Calculated properties

Formula; Symmetry; System; Functional; Remark; ω_max(Γ) [1/cm]; measured
1T-VSe2; -; -0.8% equibiaxial strain in (0001); r2SCAN+D3(BJ); without LO-TO splitting; 323; -
Sr2Fe2OS2Cl2; I4/mmm; -; MACE-MPA-0 (machine-learned potential); without LO-TO splitting; 285; -
L12 PtNi3; -; +1% equibiaxial strain in (001); PET-OMat-S (machine-learned potential); without LO-TO splitting; 252; -
LiNbOsSn; F-43m, cubic; -; N12; without LO-TO splitting; 437; -
Na2CdZn3AlGaS8; P1, triclinic; -; DFT (PBEsol); without LO-TO splitting; 444; -
HfSn3S3Se5; P3m1, trigonal; uniaxial ε_[11-20] = +1.5%, ε_⊥ = 0; r2SCAN+D3(BJ); without LO-TO splitting; 323; -
BiCuO4; Cmmm, orthorhombic; +1% (001) biaxial strain, out-of-plane dimension fixed; DFT (PBEsol); without LO-TO splitting; 563; -
HfTiMoCu; P4mm, tetragonal; cell parameters taken from HfTiMoPd; DFT (PBEsol); without LO-TO splitting; 258; -
TiPtSi; F-43m; at 8 GPa; r2SCAN meta-GGA; without LO-TO splitting; 318; -
LiYSSe; R3m, rhombohedral; -; DFT (PBEsol); without LO-TO splitting; 293; -
SnGe3O4; P1, triclinic; +2.25% equibiaxial strain in (001); rVV10; without LO-TO splitting; 528; -
TiSeTe; P63mc, hexagonal; -; rVV10; without LO-TO splitting; 285; -
Sc2ZrZn3; P4/mmm, tetragonal; -; MACE-MPA-0 (machine-learned potential); without LO-TO splitting; 191; -
Zr2Ir3Al2; R-3m; -; DFT (PBEsol); without LO-TO splitting; 351; -
Ga2AlBAs4; P-42m, tetragonal; -; GFN1-xTB (tight binding); without LO-TO splitting; 453; -
pseudocubic Si3P4; P-43m, cubic; -; vdW-DF; without LO-TO splitting; 487; Si3P4 (P-43m): highest zone-centre phonon 494 cm⁻¹ (nanostructure, infrared absorption)
Sc3AsS2Se4; Cm, monoclinic; +0.75% [010] uniaxial strain; r2SCAN+D3(BJ); without LO-TO splitting; 326; -
MgCu2SiSeTe3; Cm, monoclinic; +0.75% equibiaxial strain in (001); DFT (PBEsol); without LO-TO splitting; 363; -
Sr2Mg3O5; Immm, orthorhombic; uniaxial ε_[001] = +1.6%, ε_⊥ = 0; rigid-ion Morse (force field); without LO-TO splitting; 615; -
GaAl2PBi2; Imm2, orthorhombic; -; DFT (PBEsol); without LO-TO splitting; 413; -
In4GaP4Bi; Imm2, orthorhombic; -; DFT (PBEsol); without LO-TO splitting; 318; -
LaYO3; P-3m1, trigonal; -; r2SCAN meta-GGA; without LO-TO splitting; 550; -
CaCu2SiSe4; I-42m; -; DFT-LDA; without LO-TO splitting; 415; -
Ba2ScBiO6; R-3, rhombohedral; -; r2SCAN meta-GGA; "doubtful; without LO-TO splitting"; 713; -
Ga2LuAlS6; R3; -; r2SCAN meta-GGA; without LO-TO splitting; 366; -
L12 TaCo3; Pm-3m; +0.75% biaxial strain in the (001) plane; EAM (force field); without LO-TO splitting; 284; -
Mg2Zn3S4Te; R3m; -0.75% biaxial strain in the (0001) plane; r2SCAN meta-GGA; without LO-TO splitting; 405; -
HfFe5; F-43m, cubic; external pressure of 7.5 GPa; DFT (PBEsol); without LO-TO splitting; 445; -
TiTaP; Pmmn; -; MACE-MPA-0 (machine-learned potential); "doubtful: it relaxed to a cell whose proportions differ from the given one's by over 8%; without LO-TO splitting"; 347; -
MoSi2C3; Imm2, orthorhombic; -; SevenNet-0 (machine-learned potential); without LO-TO splitting; 666; -
CdO; I4/m, tetragonal; +1.2% [100] uniaxial strain; HSE06 hybrid DFT; without LO-TO splitting; 560; unstrained CdO (rocksalt, Fm-3m): highest zone-centre phonon 262 cm⁻¹ (infrared measurements)
YTiN2; R-3m, rhombohedral; cell parameters taken from YHfN2; DFT (PBEsol); without LO-TO splitting; 514; -